With r2SCAN meta-GGA, we obtain for BaWO4 (barium tungstate) (space group I41/amd) a static dielectric constant of 6.7. As measured, BaWO4 (I41/a) has a static permittivity of 8 (ceramic, microwave frequency).

Calculations on holes in C6H12Cl2GeSe2 (space group Cmc21) with r2SCAN with spin–orbit coupling yield a Seebeck coefficient at 900 K (doping 1e+18 per cm³) of 730 μV/K, a Seebeck coefficient at 900 K (doping 1e+19 per cm³) of 531 μV/K, a Seebeck coefficient at 900 K (doping 1e+20 per cm³) of 332 μV/K and a Seebeck coefficient at 900 K (doping 1e+21 per cm³) of 124 μV/K.

With PBEsol with spin–orbit coupling, we obtain for TaV4W (space group F-43m) a resistivity at 300 K of 13.0 μΩ cm.

Calculations on holes in YScO2S (space group P4mm) with HSE06 with spin–orbit coupling yield a Seebeck coefficient at 600 K (doping 1e+18 per cm³) of 783 μV/K, a Seebeck coefficient at 600 K (doping 1e+19 per cm³) of 584 μV/K, a Seebeck coefficient at 600 K (doping 1e+20 per cm³) of 388 μV/K and a Seebeck coefficient at 600 K (doping 1e+21 per cm³) of 200 μV/K.

Calculations on YCrS3 (space group Pnma) (absolute temperature 600 K) with r2SCAN meta-GGA yield a cubic forces at classical thermal displacements percent of harmonic of 23, a four phonon percent of heat carrying phonons scattering of 24 and a tunnelling percent of conductivity of 25.

With r2SCAN meta-GGA, we obtain for CuMnHfS4 (space group Imma) (at 600 K) a lattice thermal conductivity within one 100 nm grain (a) of 1.6 W/(m K), a lattice thermal conductivity within one 100 nm grain (b) of 1.2 W/(m K) and a lattice thermal conductivity within one 100 nm grain (c) of 0.95 W/(m K).

With r2SCAN+U+rVV10, we obtain for CoZrBr6 (space group C2/c) a highest phonon frequency of 271 cm-1, a mean phonon frequency of 122 cm-1, a Debye temperature of the mean phonon frequency of 234 K, a widest phonon gap of 24 cm-1, a zero point energy of 22.7 meV/atom and an isochoric specific heat at 298 K of 0.306 J/(g K).

With r2SCAN+U+rVV10, we obtain for Co(O2)F2 (space group P2/c) (remark: without LO-TO splitting) a highest zone-center phonon of 1615 cm-1.

Calculations on AgPdO2 (space group P2/m) with r2SCAN meta-GGA yield a nearest neighbours (Pd–O) of 2.01 Å and a nearest neighbours (Ag–O) of 2.10 Å.

Calculations on CuInSeS (space group I212121) with r2SCAN meta-GGA yield a mean on site force constant (Cu) of 56 N/m, a mean on site force constant (In) of 140 N/m, a mean on site force constant (Se) of 130 N/m and a mean on site force constant (S) of 136 N/m.

With r2SCAN meta-GGA, we obtain for ZnAlAsSe (space group R3m) a rms displacement along one axis at 0 K (Zn) of 0.048 Å, a rms displacement along one axis at 0 K (Al) of 0.052 Å, a rms displacement along one axis at 0 K (As) of 0.041 Å and a rms displacement along one axis at 0 K (Se) of 0.042 Å.

With r2SCAN+U, we obtain for La5Mo2O12 (space group P1) a mean on site force constant (La) of 194 N/m, a mean on site force constant (Mo) of 429 N/m and a mean on site force constant (O) of 157 N/m.

Calculations on NaPdPS4 (space group I4/mcm) (at 300 K) with r2SCAN meta-GGA yield a lattice thermal conductivity of 1.8 W/(m K), an isotopically pure lattice thermal conductivity of 1.9 W/(m K), a lattice thermal conductivity in 100 nm grains of 1.5 W/(m K), a lattice thermal diffusivity of 1.2 mm²/s, an isochoric heat capacity of 1.51 MJ/(m³ K) and a heat capacity weighted anharmonic linewidth percent of frequency of 6.0.

Calculations on electrons in Sb2Se3 (space group Fdd2) with r2SCAN with spin–orbit coupling (remark: The undoped crystal's own electrons and holes change the coefficient by 10 μV/K or more up to 10¹⁹ per cm³ at 600 K and up to 10²⁰ at 900 K, and the second set's often at heavier doping and lower temperature too. Those values hang on the gap, and on giving electrons and holes the same relaxation time. r2SCAN usually makes a gap too narrow. HSE06 gives these bands a gap of 0.39 eV) yield a Seebeck coefficient at 900 K (doping 1e+18 per cm³) of -40 μV/K, a Seebeck coefficient at 900 K (doping 1e+19 per cm³) of -111 μV/K, a Seebeck coefficient at 900 K (doping 1e+20 per cm³) of -202 μV/K and a Seebeck coefficient at 900 K (doping 1e+21 per cm³) of -91 μV/K.

With r2SCAN meta-GGA, we obtain for RbSm2CuS4 (space group Cmcm) a volume of 24.5 Å³/atom. In the lab, it shows a volume of 24.17 Å³/atom (diffraction).

With r2SCAN meta-GGA, we obtain for Ba3ZnSb2O9 (space group P63/mmc) (at 600 K) a lattice thermal conductivity within one 100 nm grain (a) of 1.2 W/(m K), a lattice thermal conductivity within one 100 nm grain (b) of 1.2 W/(m K) and a lattice thermal conductivity within one 100 nm grain (c) of 1.2 W/(m K).